Computed values

When Hf3NbCN3 (#38) (biaxial ε_∥ = -1.5%, (001) plane) is calculated with PET-OMAD-S (machine-learned potential), the atomic volume is 11.1 A^3/atom. When La5KS8 (#82) is calculated with PBEsol, the atomic volume is 23.3 A^3/atom. As measured, Fe7Pb7F34 (C2/m) has a volume of 14.24 Å³/atom (diffraction). When Fe7Pb7F34 (#12) is calculated with MACE-MPA-0 (machine-learned potential) (remark: not the ground state), the atomic volume is 15.4 A^3/atom. We ran PBEsol on Mg4Pt2Ag (#166) (biaxial ε_∥ = -2.4%, (0001) plane) and found that its atomic volume is 17.4 A^3/atom.